First-principles data

SiSn in P-3m1 by revPBE → near-Fermi-level density of states (DOS, window half-width ≈ 0.2 eV) 0.277 states/eV per atom
Ag5CuSn2 in P21/m, No. 11 by PBEsol → shortest Ag nearest-neighbour distance 2.829 Å, longest Ag–neighbour distance in the first coordination sphere 3.056 Å
Ni3Bi4 in C2/m, +3% biaxial strain in the (001) plane by PBE → mean atomic volume 22.0 A^3/atom
PbGe4S5 in I4/mmm, No. 139, lattice fixed to that of PbSn4S5 by LDA → calculated smallest direct gap 0.382 eV
tetragonal CsO2 in I4/mmm, -2% biaxial strain in the (001) plane by r2SCAN (remark: doubtful) → shortest O nearest-neighbour distance 1.328 Å, longest O–neighbour distance in the first coordination sphere 1.328 Å
HfTlAlBi2 in P-4m2 by PBE → near-Fermi-level density of states (DOS, window half-width ≈ 0.2 eV) 0.733 states/eV per atom
W2MoReS8 in P3m1 by PBE+D3(BJ) → a-axis lattice constant 3.148 Å, unit cell dimension c 24.05 Å, density 7.291 g/cm^3, mean distance to the closest neighbouring atom 2.402 Å, shortest Mo nearest-neighbour distance 2.400 Å, longest Mo–neighbour distance in the first coordination sphere 2.401 Å
HfO2 in P42/nmc by PBEsol (remark: without LO-TO splitting) → highest phonon wavenumber at q = 0 (without LO–TO splitting) 674 cm^-1 [lab value: HfO2 (P21/c): highest zone-centre phonon = 773 cm⁻¹ (Raman scattering)]
V3BiSb in R-3m, No. 166, biaxially strained by +1% in the (0001) plane by LDA → calculated VBM–CBM gap 0.00 eV
Sr2HfZrO6 in P4/mmm, No. 123 by vdW-DF-cx → calculated VBM–CBM gap 3.32 eV
Mg2AsI in R3m, +1.5% biaxial strain in the (0001) plane by r2SCAN+D3(BJ) → calculated smallest direct gap 1.255 eV
tetragonal CuMnAs in P4/nmm, +3% biaxial strain in the (001) plane, other dimensions held by PBE → max. atomic spin moment m_s 3.632 μ_B, ΔE vs. the undeformed cell 11.90 meV/atom, avg. in-plane stress (+ = tension) 4.369 GPa [lab value: CuMnAs (tetragonal Cu2Sb type, P4/nmm): ordered moment = 3.6 μB (film, for Mn, 300 K, neutron diffraction)]